DFT results

## hcp rhenium (P6_3/mmc, no. 194), at 2 GPa
PBEsol results
lattice parameter a: 2.746 Å
length of lattice vector c: 4.437 Å
ρ_calc: 21.34 g cm⁻³
nearest-neighbor distance averaged over all atoms: 2.727 Å
minimum distance from Re to its nearest neighbors: 2.727 Å
maximum distance from Re to its first-shell neighbors: 2.746 Å
expt.: Re (hcp, P63/mmc) at ambient pressure: a = 2.762, c = 4.457 Å, density 21.02 g/cm³ (293 K)

## shandite-type Ni3Sn2S2 (R-3m), +2.4% uniaxial strain along [0001]
LDA results
volume: 15.5 Å³/atom
expt.: unstrained Ni3Sn2S2 (R-3m): volume 16.25 Å³/atom (diffraction)

## cubic titanium carbide, -1.2% biaxial strain in the (001) plane
r2SCAN results
300 K lattice-scattering resistivity in the basal plane: 10.66 μΩ cm
phonon contribution to the c-axis resistivity at 300 K: 11.60 μΩ cm
electron-phonon interaction constant lambda: 0.197
300 K electron mean free path: 24.88 nm
expt.: unstrained TiC (Fm-3m): resistivity 50 μΩ cm (293 K, density 4.5 g/cm3), resistivity 70 μΩ cm (ceramic, 293 K)

## PdRu (P4/mmm, no. 123)
PET-OMAD-S (machine-learned potential) results
Debye temperature derived from elastic moduli: 443.3 K